Simulation summary

Bi3GaO6 (space group R3) was studied in MACE-MPA-0+D3(BJ) (machine-learned potential), where its shear modulus (Hill average) equals 17.37 GPa, its Young's modulus (Hill average) equals 48.99 GPa, its elastic constant C11 equals 159.6 GPa, its elastic constant C12 equals 132.1 GPa, its elastic constant C13 equals 63.37 GPa and its elastic constant C33 equals 83.87 GPa.
CoGePt₃Si₃ (space group Pm) was studied in PET-OMat-S (machine-learned potential), where its shear modulus (Hill average) equals 67.85 GPa, its Young's modulus (Hill average) equals 179.8 GPa, its Poisson's ratio (Hill average) equals 0.325, its longitudinal speed of sound in a polycrystal equals 4.821 km/s, its transverse speed of sound in a polycrystal equals 2.454 km/s and its elastic Debye temperature equals 333.8 K.
BiSbSe₃ (space group R3m) was studied in DFT (LDA), where its shear modulus (Hill average) equals 29.45 GPa, its Young's modulus (Hill average) equals 73.12 GPa, its elastic constant C11 equals 101.0 GPa, its elastic constant C12 equals 27.89 GPa, its elastic constant C13 equals 30.52 GPa and its elastic constant C33 equals 58.00 GPa.
Within SevenNet-l3i5 (machine-learned potential), Ge₂HfO₈Si (space group P2) is found to have a shear modulus (Hill average) of 88.17 GPa, a Young's modulus (Hill average) of 232.7 GPa, a Poisson's ratio (Hill average) of 0.320, a longitudinal speed of sound in a polycrystal of 6.981 km/s, a transverse speed of sound in a polycrystal of 3.594 km/s and an elastic Debye temperature of 561.3 K.
Within DFT-r2SCAN, silicon-XII is found to have a shear modulus (Hill average) of 70.87 GPa, a Young's modulus (Hill average) of 167.2 GPa, an elastic constant C11 of 195.9 GPa, an elastic constant C12 of 38.87 GPa, an elastic constant C13 of 40.82 GPa and an elastic constant C33 of 153.5 GPa. Experiment gives Si (Fd-3m) a shear modulus of 63.7 GPa (300 K, sqrt(C44(C11-C12)/2) from single-crystal constants) and a Young's modulus of 160 GPa (298 K).
Within DFT-PBE, ZrPtSi (space group F-43m) (on the lattice of TiPtSi) is found to have a shear modulus (Hill average) of 76.64 GPa, a Young's modulus (Hill average) of 208.3 GPa, an elastic constant C11 of 327.5 GPa, an elastic constant C12 of 206.1 GPa and an elastic constant C44 of 89.60 GPa.
Within MACE-MPA-0 (machine-learned potential), Ba2ZrPbO6 (space group P4/mmm) is found to have a shear modulus (Hill average) of 64.83 GPa and a Young's modulus (Hill average) of 164.6 GPa.
Within MACE-MPA-0 (machine-learned potential), CuMnP (space group P-62m) (remark: doubtful: it relaxed to a cell whose proportions differ from the given one's by over 8%) is found to have a shear modulus (Hill average) of 41.24 GPa, a Young's modulus (Hill average) of 101.7 GPa, an elastic constant C11 of 114.7 GPa, an elastic constant C12 of 33.80 GPa, an elastic constant C13 of 38.63 GPa and an elastic constant C33 of 122.2 GPa.
Ag₆IrRh (space group P6̄m2) was studied in PET-OMAD-S (machine-learned potential), where its shear modulus (Hill average) equals 50.42 GPa, its Young's modulus (Hill average) equals 135.8 GPa, its elastic constant C11 equals 216.0 GPa, its elastic constant C12 equals 128.3 GPa, its elastic constant C13 equals 96.56 GPa and its elastic constant C33 equals 255.6 GPa.
cubic lead titanate was studied in MACE-MPA-0 (machine-learned potential), where its shear modulus (Hill average) equals 89.13 GPa, its Young's modulus (Hill average) equals 228.8 GPa, its elastic constant C11 equals 285.6 GPa, its elastic constant C12 equals 121.3 GPa, its elastic constant C44 equals 94.11 GPa and its Poisson's ratio (Hill average) equals 0.283. Experiment gives it a C11 of 234 GPa (cubic paraelectric, 783 K) and a C44 of 62 GPa (cubic paraelectric, 783 K). Experiment gives PbTiO3 (P4mm) a Young's modulus of 81 GPa (298 K). Experiment gives PbTiO3 (tetragonal perovskite, P4mm) a Poisson's ratio of 0.2.
Ge₄Se₃Te (space group R3m) was studied in DFT (LDA), where its shear modulus (Hill average) equals 33.06 GPa, its Young's modulus (Hill average) equals 81.16 GPa, its elastic constant C11 equals 115.0 GPa, its elastic constant C12 equals 27.77 GPa, its elastic constant C13 equals 31.37 GPa and its elastic constant C33 equals 57.64 GPa.
Within GFN1-xTB (tight binding), Pd (space group Fm-3m) is found to have a shear modulus (Hill average) of 12.92 GPa, a Young's modulus (Hill average) of 37.67 GPa, an elastic constant C11 of 154.9 GPa, an elastic constant C12 of 147.0 GPa, an elastic constant C44 of 26.91 GPa and a Poisson's ratio (Hill average) of 0.458. Measurements on it find a shear modulus of 50 GPa (fcc, 298 K, annealed), a Young's modulus of 124 GPa (298 K), a C11 of 224 GPa (fcc), a C12 of 176.1 GPa (0 K, adiabatic), a C44 of 71.2 GPa (0 K, low-temperature limit) and a Poisson's ratio of 0.39 (296 K, annealed).
Within PET-OMat-S (machine-learned potential), Fe₂GdGe₂ (space group I4/mmm) is found to have a shear modulus (Hill average) of 52.20 GPa, a Young's modulus (Hill average) of 134.4 GPa, an elastic constant C11 of 184.7 GPa, an elastic constant C12 of 57.41 GPa, an elastic constant C13 of 86.45 GPa and an elastic constant C33 of 123.9 GPa.
Within PET-OMat-S (machine-learned potential), BGaNP (space group P3m1) is found to have a shear modulus (Hill average) of 113.2 GPa, a Young's modulus (Hill average) of 270.9 GPa, an elastic constant C11 of 314.2 GPa, an elastic constant C12 of 72.61 GPa, an elastic constant C13 of 35.33 GPa and an elastic constant C33 of 426.1 GPa.
GeSn (space group P6₃mc) was studied in PET-MAD-S 1.6 (machine-learned potential), where its shear modulus (Hill average) equals 27.33 GPa, its Young's modulus (Hill average) equals 69.54 GPa, its elastic constant C11 equals 90.04 GPa, its elastic constant C12 equals 37.72 GPa, its elastic constant C13 equals 23.82 GPa and its elastic constant C33 equals 106.9 GPa.
Within MACE-MPA-0 (machine-learned potential), GeHfMg₂O₆ (space group R3) is found to have a shear modulus (Hill average) of 79.07 GPa, a Young's modulus (Hill average) of 200.3 GPa, an elastic constant C11 of 287.7 GPa, an elastic constant C12 of 111.5 GPa, an elastic constant C13 of 70.86 GPa and an elastic constant C33 of 223.6 GPa.
Within MACE-MPA-0 (machine-learned potential), MgCr4Te8 (space group R-3m) is found to have a shear modulus (Hill average) of 14.54 GPa, a Young's modulus (Hill average) of 37.91 GPa, a Poisson's ratio (Hill average) of 0.304, a longitudinal speed of sound in a polycrystal of 2.976 km/s, a transverse speed of sound in a polycrystal of 1.580 km/s and an elastic Debye temperature of 174.2 K.
Within PET-OMat-S (machine-learned potential), CoPdSi₂ (space group Pmc2₁) is found to have a shear modulus (Hill average) of 79.34 GPa, a Young's modulus (Hill average) of 205.3 GPa, a Poisson's ratio (Hill average) of 0.294, a longitudinal speed of sound in a polycrystal of 6.269 km/s, a transverse speed of sound in a polycrystal of 3.385 km/s and an elastic Debye temperature of 475.0 K.
Within GFN1-xTB (tight binding), GeSi (space group Cm) is found to have a shear modulus (Hill average) of 39.18 GPa and a Young's modulus (Hill average) of 100.5 GPa.
AuInSn₂ (space group P3̄m1) was studied in PET-MAD-S 1.6 (machine-learned potential), where its shear modulus (Hill average) equals 14.04 GPa, its Young's modulus (Hill average) equals 38.14 GPa, its elastic constant C11 equals 76.62 GPa, its elastic constant C12 equals 45.61 GPa, its elastic constant C13 equals 33.32 GPa and its elastic constant C33 equals 46.65 GPa.
hexagonal lithium antimonide (space group P6₃/mmc) was studied in DFT-PBE, where its shear modulus (Hill average) equals 24.07 GPa, its Young's modulus (Hill average) equals 56.51 GPa, its elastic constant C11 equals 73.73 GPa, its elastic constant C12 equals 15.73 GPa and its elastic constant C13 equals 2.10 GPa.
O₂PbSeZr (space group P4/mmm) was studied in MACE-MPA-0 (machine-learned potential), where its shear modulus (Hill average) equals 45.28 GPa, its Young's modulus (Hill average) equals 118.2 GPa, its elastic constant C11 equals 244.1 GPa, its elastic constant C12 equals 93.83 GPa, its elastic constant C13 equals 35.19 GPa and its elastic constant C33 equals 143.8 GPa.
trigonal Te (space group P3121) was studied in DFT (LDA), where its shear modulus (Hill average) equals 27.14 GPa, its Young's modulus (Hill average) equals 67.50 GPa, its elastic constant C11 equals 65.89 GPa, its elastic constant C12 equals 16.74 GPa, its elastic constant C13 equals 39.34 GPa and its elastic constant C33 equals 95.28 GPa. When it is measured, the shear modulus is 16 GPa (trigonal), the Young's modulus is 41.2 GPa (291 K), the C11 is 33 GPa (single crystal), the C12 is 8.45 GPa (single crystal), the C13 is 25 GPa (single crystal, 295 K, sound velocity) and the C33 is 72.2 GPa (single crystal, 295 K, sound velocity).
Within PET-MAD-S 1.6 (machine-learned potential), AuLiTe₄ (space group P2/c) is found to have a shear modulus (Hill average) of 9.39 GPa, a Young's modulus (Hill average) of 24.50 GPa, a Poisson's ratio (Hill average) of 0.305, a longitudinal speed of sound in a polycrystal of 2.250 km/s, a transverse speed of sound in a polycrystal of 1.192 km/s and an elastic Debye temperature of 127.8 K.